ZnGePAs (Cc), Te$_\text{P}$, 1 in 8; HSE06; calculated widest gap near the Fermi level 1.365 eV; calculated gap between filled and empty levels 0.000 eV
CsSn$_2$Br$_5$ (Fmmm), V$_\text{Sn}^{×}$, 32-atom cell; HSE06 (remark: doubtful); calculated widest gap near the Fermi level 1.763 eV; vs measured: undoped CsSn2Br5 (I4/mcm): optical gap = 3.3 eV (powder, diffuse reflectance)
Sn5Ge7Si4 (P3m1); PBE0; calculated widest gap near the Fermi level 0.619 eV; calculated gap between filled and empty levels 0.619 eV
Mg2LaNbN4 (Pmn21), Ba substituting for La, 1 in 4; HSE06; calculated widest gap near the Fermi level 2.608 eV; calculated gap between filled and empty levels 0.546 eV; net spin moment of the cell 1 μB; largest spin moment on one atom 0.297 μB
Cs$_2$GeClBr$_5$ (I4mm), Si$_\text{Ge}$, 1 in 4; RS-DDH (remark: doubtful); calculated widest gap near the Fermi level 3.073 eV
YAgPd$_6$O$_8$ (Pm$\bar{3}$); HSE06; calculated widest gap near the Fermi level 0.521 eV; calculated gap between filled and empty levels 0.521 eV
K2MgC2O6 (R-3m), neutral C vacancy, 33-atom cell; r2SCAN; calculated widest gap near the Fermi level 2.863 eV; calculated gap between filled and empty levels 0.987 eV
TeO$_3$ (R$\bar{3}$c), Ta$_\text{Te}$, 12.5% Ta; HSE06; calculated widest gap near the Fermi level 2.870 eV; calculated gap between filled and empty levels 0.000 eV; net spin moment of the cell 1 μB; largest spin moment on one atom 0.068 μB; vs measured: undoped TeO3 (VF3-type rhombohedral (phase I, beta-TeO3), R-3c): band gap = 3.25 eV (powder)
kusachiite (Bi$_2$CuO$_4$), Pb$_\text{Bi}$, 1 in 8; HSE06 (remark: not the ground state; doubtful: the cell isn't fully relaxed); calculated widest gap near the Fermi level 1.609 eV; calculated gap between filled and empty levels 0.000 eV; net spin moment of the cell 3 μB; largest spin moment on one atom 0.700 μB; vs measured: undoped Bi2CuO4 (P4/ncc): optical gap = 1.76 eV (UV-vis absorption edge)
ordered GaP$_{0.75}$As$_{0.25}$ (I$\bar{4}$2m), Zn$_\text{Ga}$, 25% Zn; r2SCAN+D3(BJ); calculated widest gap near the Fermi level 1.542 eV; calculated gap between filled and empty levels 0.000 eV; vs measured: GaP0.75As0.25 (alloy, F-43m): band gap = 2.12 eV (300 K, indirect, single-crystal epitaxial film, optical measurement)
BaZrGeO$_5$ (C2/c), Bi$_\text{Ge}$, 1 in 4; r2SCAN+rVV10; calculated widest gap near the Fermi level 2.469 eV; calculated gap between filled and empty levels 0.517 eV
ZrO2 (P42/nmc), Ag substituting for Zr, 12.5% Ag; HSE06; calculated widest gap near the Fermi level 3.427 eV; calculated gap between filled and empty levels 1.439 eV; net spin moment of the cell 1 μB; largest spin moment on one atom 0.253 μB; vs measured: undoped ZrO2 (tetragonal, P42/nmc): band gap = 5.8 eV
Mo3S5Se (P3m1), neutral S-on-Se antisite, 36-atom cell; DD-RSH-CAM; calculated widest gap near the Fermi level 1.114 eV; calculated gap between filled and empty levels 1.114 eV
beta′-MoO$_3$, Hf$_\text{Mo}$ (site 2 of 2), 1 in 8; HSE12 (remark: doubtful); calculated widest gap near the Fermi level 2.452 eV; vs measured: undoped MoO3 (Pnma): band gap = 2.9 eV
chalcopyrite CuInTe$_2$; DD-PBE0; calculated widest gap near the Fermi level 0.543 eV; calculated gap between filled and empty levels 0.543 eV; vs measured: band gap = 1.06 eV
Rb$_2$Ag$_2$HfS$_4$ (C222), Sr$_\text{Rb}$, 1 in 8; HISS (remark: doubtful: this method may have relaxed the cell to another structure than the given one); calculated widest gap near the Fermi level 2.893 eV
GdMnGe2O7 (Cmme); HSE06; calculated widest gap near the Fermi level 3.584 eV; calculated gap between filled and empty levels 3.584 eV; largest spin moment on one atom 6.945 μB
Ba$_8$AgAs$_5$ (I$\bar{4}$), Ag$_\text{As}^{×}$ (site 2 of 2), 28-atom cell; HSE06; calculated widest gap near the Fermi level 0.830 eV; calculated gap between filled and empty levels 0.200 eV; net spin moment of the cell 2 μB; largest spin moment on one atom 0.156 μB
AcZn$_2$PN$_4$ (I$\bar{4}$2m), P$_\text{Zn}^{×}$, 32-atom cell; r2SCAN+D4; calculated widest gap near the Fermi level 0.799 eV; calculated gap between filled and empty levels 0.799 eV
CsPbI$_3$ (Cmcm); DD-r2SCANH; calculated widest gap near the Fermi level 3.961 eV; calculated gap between filled and empty levels 3.961 eV
CsVSe3 (C2221), neutral Se vacancy (next to 2 V), 40-atom cell; HSE06 (remark: doubtful); calculated widest gap near the Fermi level 0.388 eV
n = 2 Ruddlesden–Popper Sr$_3$Ti$_2$O$_7$, In$_\text{Sr}$ (12-fold site), 1 in 6; DD-r2SCANH; calculated widest gap near the Fermi level 1.648 eV; calculated gap between filled and empty levels 0.000 eV; vs measured: undoped Sr3Ti2O7 (I4/mmm): band gap = 3.44 eV (powder, 295 K, diffuse reflectance)
Ba$_2$SH$_2$ (P$\bar{3}$m1), Se$_\text{S}$, 1 in 6; HSE06; calculated widest gap near the Fermi level 3.033 eV; calculated gap between filled and empty levels 3.033 eV
BaGaAlS$_4$ (P4/nbm), Ga$_\text{i}^{×}$, 28-atom cell; HSE06; calculated widest gap near the Fermi level 2.787 eV; calculated gap between filled and empty levels 0.412 eV; net spin moment of the cell 1 μB; largest spin moment on one atom 0.436 μB